First-principles data

1. AlPdSb in F-43m, no. 216: SevenNet-l3i5 (machine-learned potential) ΔHf -0.51 eV atom⁻¹
2. ZrBaF6 in Cmme, no. 67, -1.5% isotropic strain within the (001) plane: DFT (PBEsol) atomic volume 14.7 Å³ per atom; vs experimental value: unstrained ZrBaF6 (Cmme): volume = 15.02 Å³/atom (293 K, diffraction)
3. MgAs2 in I4122: TASK (remark: doubtful) electron band mass 0.20 m₀
4. GaMg3La4 in R-3m, no. 166: r²SCAN+SOC atomic volume 30.1 Å³ per atom